## Pb2SnTiO6 (No. 38), +1% (001) biaxial strain, out-of-plane dimension fixed
r²SCAN+rVV10 results
computed band gap: 2.62 eV

## AlTaO4 (No. 36), under uniaxial strain of +3% in the [001] direction
GGA-PBE results
energy relative to the unstrained cell: 3.261 meV/atom
uniaxial stress, positive in tension: 2.772 GPa

## HfZrGeSiO8 (No. 82), -0.8% (001) biaxial strain
GGA-PBE results
lattice constant a: 4.798 Å
lattice constant c: 10.71 Å
density: 6.712 g/cm³
mean distance to the nearest neighbour: 1.792 Å
shortest distance from O to its first shell of neighbours: 1.668 Å
longest distance from O to its first shell of neighbours: 1.780 Å

## YScIn2N4 (Cm), +3% shear strain between [001] and [010]
GGA-PBE results
electron effective mass: 0.15 electron masses

## beta-Si3N4, under uniaxial strain of -2% in the [1-100] direction
PBEsol+D3(BJ) results
hole mass (harmonic mean over directions): 0.985 m_e
energy relative to the unstrained cell: 4.052 meV/atom
uniaxial stress, positive in tension: -6.019 GPa

## low quartz (SiO2), -1.5% (11-20) biaxial strain
GGA-PBEsol results
electron effective mass: 0.50 electron masses
observed: SiO2 (amorphous): electron mass = 0.5 m_e (film, tunnelling effective mass, thermally grown thin oxide, Fowler-Nordheim tunnelling)

## ε-W2C
r²SCAN results
computed band gap: 0.00 eV
observed: W2C (hexagonal): band gap = 0 eV (a metal, no gap)

## SnSiTe (P4/nmm), +1.6% biaxial strain in the (001) plane
rev-vdW-DF2 results
volume: 27.0 Å³ per atom

## In2GaAlO6 (R3), +2% uniaxial strain along [0001]
GGA-PBE results
mean transverse strain: -0.360 %

## LaYAl2O6 (P4/mmm)
HSE06@PBE results
computed smallest direct gap: 5.028 eV

## Pb3ZrNb2O9 (P4mm), +0.8% uniaxial strain along [001]
GGA-PBEsol results
lattice constant a: 4.070 Å
lattice constant c: 12.39 Å
density: 8.434 g/cm³
mean distance to the nearest neighbour: 2.146 Å
shortest distance from O to its first shell of neighbours: 1.966 Å
longest distance from O to its first shell of neighbours: 2.224 Å

## Cu3In5Al (No. 156)
MACE-MPA-0 (machine-learned potential) results
elastic constant C44: 21.32 GPa

## WMo2S6 (No. 156), under uniaxial strain of +2% in the [11-20] direction
PBE+D3(BJ) results
remark: doubtful
electron effective mass: 0.69 electron masses

## InAu7O4 (No. 12)
TPSS results
remark: doubtful
hole mass (harmonic mean over directions): 0.982 m_e

## WNi (No. 166)
GGA-PBEsol results
lowest optical phonon at the zone centre (negative if imaginary): 108.6 cm⁻¹

## CaPbCl4 (P4/nmm)
PET-OMAD-S (machine-learned potential) results
remark: doubtful: it includes the strain energy of another functional's geometry
formation energy: -1.60 eV per atom

## B2 NiAl (Pm-3m)
PET-OMat-S (machine-learned potential) results
bulk modulus: 158 GPa
observed: bulk modulus = 166 GPa

## Cs2CuAlCl6 (No. 164)
GGA-PBEsol results
formation energy: -1.60 eV per atom

## Ti2Zr2MoC5 (R3m), +1.5% biaxial strain in the (0001) plane
GGA-PBEsol results
lattice constant a: 3.193 Å
lattice constant c: 38.21 Å
density: 6.412 g/cm³
mean distance to the nearest neighbour: 2.220 Å
shortest distance from Ti to its first shell of neighbours: 2.199 Å
longest distance from Ti to its first shell of neighbours: 2.214 Å

## Mn2STe (No. 156), under 1.5 GPa
GGA-PBE results
remark: doubtful
density of states within about 0.2 eV of the Fermi level: 0.575 states/eV per atom
spin polarisation near the Fermi level: -57.37 %

## zinc-blende AlP (No. 216), +2% (001) biaxial strain, out-of-plane dimension fixed
HSE06@PBE results
computed band gap: 2.24 eV
observed: unstrained AlP (F-43m): band gap = 2.45 eV (300 K, indirect absorption edge)

## kappa-Al2O3, -2.4% (010) biaxial strain
GGA-PBE results
remark: doubtful
hole mass (harmonic mean over directions): 1.588 m_e

## CdHgZnTe3 (No. 156)
r²SCAN results
computed band gap: 0.43 eV

## TiMo3N4 (P2/m)
SevenNet-l3i5 (machine-learned potential) results
formation energy: -0.71 eV per atom

## WTa2 (No. 69)
WC results
computed band gap: 0.00 eV

## TlPbI2Br (No. 11)
GGA-PBEsol results
electron effective mass: 0.30 electron masses

## Sn3Si (No. 160)
LDA results
remark: doubtful
density of states within about 0.2 eV of the Fermi level: 0.078 states/eV per atom

## CdNaO2 (No. 123)
MACE-MPA-0 (machine-learned potential) results
volume: 13.0 Å³ per atom

## MnFe (No. 187)
SCAN results
density of states within about 0.2 eV of the Fermi level: 1.067 states/eV per atom
mean Fermi velocity: 3.564 10⁵ m/s

## TiWC2 (No. 25)
r²SCAN results
volume: 10.7 Å³ per atom

## Mg2Bi (No. 191)
PBE+D3(BJ)+SOC results
density of states within about 0.2 eV of the Fermi level: 0.541 states/eV per atom
mean Fermi velocity: 8.206 10⁵ m/s

## HfTi2Ta2N5 (R3m)
MACE-MPA-0 (machine-learned potential) results
volume: 10.5 Å³ per atom